First-principles data

At the HSE06+BSE level, C6H5ClN2 [P-1] shows an E$_b$ (lowest direct exciton) of 1.143 eV and an E$_X$ (lowest bright state) of 2.402 eV.
At the HSE level, rhombohedral InSc$_2$Al$_4$N$_7$ [R3m] shows a calculated band-gap energy of 2.69 eV.
At the TM level, trigonal PbCdSe$_2$ [P3m1] shows a calculated band-gap energy of 0.86 eV.
At the r²SCAN level, orthorhombic Ta$_2$O$_5$ [Pbam] (remark: doubtful) shows a m$_h$* (harmonic average over directions) of 4.681 m_0.
According to optB88-vdW, tetragonal Ba$_3$CaS$_4$ [I4/mmm] (remark: doubtful: it includes the strain energy of another functional's geometry) has a relative energy vs. P4/mmm ordering of -4.966 meV/atom.
At the HSE level, orthorhombic HfTi$_2$Ga$_4$ [Immm] (external pressure of 4 GPa) shows an electronic density of states near the Fermi level (within about 0.2 eV) of 0.342 states/eV per atom.
According to BEEF-vdW, rhombohedral Ti$_2$CuAl$_2$ [R3m] (+2% [0001] uniaxial strain, lateral dimensions fixed) has an electronic density of states near the Fermi level (within about 0.2 eV) of 0.865 states/eV per atom.
At the GGA-PBEsol level, orthorhombic CuFeCoSnGe [Pmma] (↑↓↑↓ spin order) shows a largest local spin magnetic moment μ$_{spin}$ of 1.307 μ_B and an electronic density of states near the Fermi level (within about 0.4 eV) of 0.749 states/eV per atom.
According to MS-PBEl, orthorhombic Cu$_2$HgGeTe$_4$ [Aem2] (remark: doubtful: it includes the strain energy of another functional's geometry) has an E$_f$ of -0.07 eV/atom.
At the MACE-MPA-0 (machine-learned potential) level, BiAuF6 [Fm-3m] (remark: without LO-TO splitting) shows a top zone-centre optical mode of 459 1/cm.
According to r²SCAN, monoclinic AgC$_5$N$_6$H$_3$ [P2$_1$/c] (uniaxial strain ∥ [001]: +2.4%) (remark: doubtful: two programs disagree under PBEsol) has a cell length a of 3.537 Å. When AgC5N6H3 (P21/c) is measured, a = 3.546, b = 12.373, c = 14.679 Å (single crystal, single-crystal X-ray diffraction, on the paper's own axes).
According to PET-MAD-S 1.6 (machine-learned potential), monoclinic WMo$_2$Ge$_2$Si$_4$ [C2/m] has a VRH shear modulus G of 164.9 GPa, a modulus of elasticity (Hill average) of 381.8 GPa, a ν$_{VRH}$ of 0.158, a polycrystalline longitudinal sound velocity of 6.937 km s⁻¹, a polycrystalline transverse sound velocity of 4.423 km s⁻¹ and a θ$_D$^el of 602.5 K.
According to r²SCAN, rhombohedral CdSnO$_3$ (uniaxial strain ∥ [11-20]: +2%) has a cell volume per atom of 13.1 Å3/atom.
According to LDA+U, YNb2Al4 [I4/mmm] has an electronic density of states near the Fermi level (within about 0.2 eV) of 0.566 states/eV per atom.
According to SCAN+rVV10, tetragonal Sr$_2$RuS$_4$ [I4/mmm] (external pressure of 2 GPa) has an electronic density of states near the Fermi level (within about 0.2 eV) of 0.607 states/eV per atom.
At the r2SCAN+D3(BJ) level, C16H24Cl2N2O4 [P-1] (-2% biaxial strain in the (001) plane) shows an E$_{strain}$ of 0.704 meV/atom and a half-trace of the in-plane stress tensor (compression negative) of -0.662 GPa.
At the GGA-PBEsol level, Ta3CoNi2Si3 [P3m1] shows a cell volume per atom of 14.9 Å3/atom.
At the r²SCAN level, CdRhBr6 [R-3] shows a cell volume per atom of 26.9 Å3/atom.
At the r²SCAN level, tetragonal TbMnSb$_2$ [P4/nmm] (ε$_{biax}$ = +2.4% in the (001) plane) shows a cell volume per atom of 25.3 Å3/atom.
According to r²SCAN, Ac2Sc4O8IBr [I4/mmm] has a mass density of 5.726 g/cc, a mean nearest-neighbour (NN) spacing of 2.323 Å, a cell length a of 5.499 Å, a unit-cell parameter c of 18.58 Å and an average of the 4 shortest interatomic distances from the Sc site of 2.080 Å.
At the r²SCAN level, Hf2W2C3 [C2/m] (on the lattice of Hf2Ta2C3) shows a mean nearest-neighbour (NN) spacing of 2.184 Å and an average of the 4 shortest interatomic distances from the W site of 2.165 Å.
At the SCAN+rVV10 level, trigonal HfNbPtS$_6$ [P3m1] (uniaxial strain ∥ [11-20]: +2%) shows a reflectance R at λ = 589 nm of 35.58 %, a refractive index at 589 nm of 3.726, a k at 589 nm of 0.895, a refractive index at 193 nm of 2.304 and a k at 193 nm of 1.753.
At the GGA-PBEsol level, orthorhombic Ni$_3$B$_2$ [Immm] (uniaxial strain ∥ [001]: -1%) shows a cell volume per atom of 8.3 Å3/atom.
According to GGA-PBEsol, orthorhombic Zr$_2$AgAuCd$_4$ [Amm2] (keeping the Zr$_2$AgAuZn$_4$ lattice) has an electronic density of states near the Fermi level (within about 0.2 eV) of 0.470 states/eV per atom.
At the RPA@r2SCAN level, Ti2SiPTe2 [P-4m2] shows an E$_f$ of -0.73 eV/atom.
According to HSE, tetragonal ZrMoN$_2$ [P4/mmm] has a calculated band-gap energy of 0.00 eV.
According to PET-MAD-S 1.6+D3(BJ) (machine-learned potential), monoclinic C$_2$H$_6$Hg [P2$_1$/c] (remark: doubtful: it relaxed to a cell whose proportions differ from the given one's by over 8%) has an E$_f$ of -0.02 eV/atom.
At the DFT-LDA level, trigonal Fe$_3$Al$_2$Si [P-3m1] (remark: doubtful) shows an E$_f$ of -0.57 eV/atom.
According to B1WC, hexagonal BP [P6$_3$/mmc] (biaxially strained by +1.5% in the (0001) plane, cell otherwise fixed) has a calculated min. direct gap of 1.516 eV. Experimentally, BP (F-43m) has a smallest direct gap of 4.25 eV (film, photo- and electroreflectance).
At the PET-MAD-S 1.6 (machine-learned potential) level, tetragonal Ag$_8$Cd [I4/mmm] shows an elastic constant C$_{44}$ of 41.11 GPa, a ν$_{VRH}$ of 0.345, a polycrystalline longitudinal sound velocity of 3.444 km s⁻¹, a polycrystalline transverse sound velocity of 1.675 km s⁻¹ and a θ$_D$^el of 214.9 K.
At the r²SCAN level, MnZn12 [Im-3] shows a magnetization M of 0.27 μB per atom.
At the GGA-PBEsol level, orthorhombic Cs$_2$Te$_3$ [Cmc2$_1$] (uniaxial strain ∥ [100]: +2%) shows a calculated band-gap energy of 0.49 eV.